* ordered In0.2Ga0.8N [I-4]: HSE06@PBE computed largest eigenvalue gap in the neighborhood of the Fermi level 2.314 eV, computed energy gap between occupied and unoccupied states 2.314 eV [experiment: In0.2Ga0.8N (alloy, P63mc): band gap = 2.58 eV (film, 51 nm, band-edge photoluminescence peak)]
* Ga3As2P [I-4m2]: PBE0@PBE computed largest eigenvalue gap in the neighborhood of the Fermi level 2.312 eV, computed energy gap between occupied and unoccupied states 2.312 eV
* HfTiCl8 [P2]: HSE06 computed largest eigenvalue gap in the neighborhood of the Fermi level 3.661 eV, computed energy gap between occupied and unoccupied states 3.661 eV
* sillimanite (Al2SiO5), neutral Al monovacancy (4-fold site), 32-atom cell: HSE06@PBE computed largest eigenvalue gap in the neighborhood of the Fermi level 4.345 eV, computed energy gap between occupied and unoccupied states 1.657 eV, total spin moment ms of the cell 2.999 μ_B, largest atomic spin magnetic moment 0.469 μ_B [experiment: undoped Al2SiO5 (Pnma): band gap = 9.1 eV (single crystal, XPS valence edge plus core-level electron energy loss onset)]
* tantalum niobium oxide TaNbO5 [Pmm2]: HSE06@PBE computed largest eigenvalue gap in the neighborhood of the Fermi level 3.526 eV, computed energy gap between occupied and unoccupied states 3.526 eV
* Na6SbBi [P-6m2]: HSE06@PBE computed largest eigenvalue gap in the neighborhood of the Fermi level 0.603 eV, computed energy gap between occupied and unoccupied states 0.603 eV
* In2Sc2Cd2O7N [R3m], far pair: HSEsol (remark: doubtful) computed largest eigenvalue gap in the neighborhood of the Fermi level 0.361 eV
* HfSiC2 [P3m1]: PBE computed largest eigenvalue gap in the neighborhood of the Fermi level 1.098 eV, computed energy gap between occupied and unoccupied states 1.098 eV
* lanthanum yttrium aluminum oxide LaYAl2O6 [R32], neutral Al-on-La antisite, 40-atom cell: HSE06@PBE computed largest eigenvalue gap in the neighborhood of the Fermi level 6.201 eV, computed energy gap between occupied and unoccupied states 6.201 eV
* MgV2O6 [Amm2]: LDA computed largest eigenvalue gap in the neighborhood of the Fermi level 1.782 eV, computed energy gap between occupied and unoccupied states 1.782 eV
* K2TaSbO6 [P4/mmm]: HSE06 computed largest eigenvalue gap in the neighborhood of the Fermi level 2.234 eV, computed energy gap between occupied and unoccupied states 2.234 eV
* strontium gallium tin hydride SrGaSnH [P3m1], Bi-for-Sn substitution, 1 in 9: HSE06 computed largest eigenvalue gap in the neighborhood of the Fermi level 0.227 eV, computed energy gap between occupied and unoccupied states 0.000 eV, largest atomic spin magnetic moment 0.070 μ_B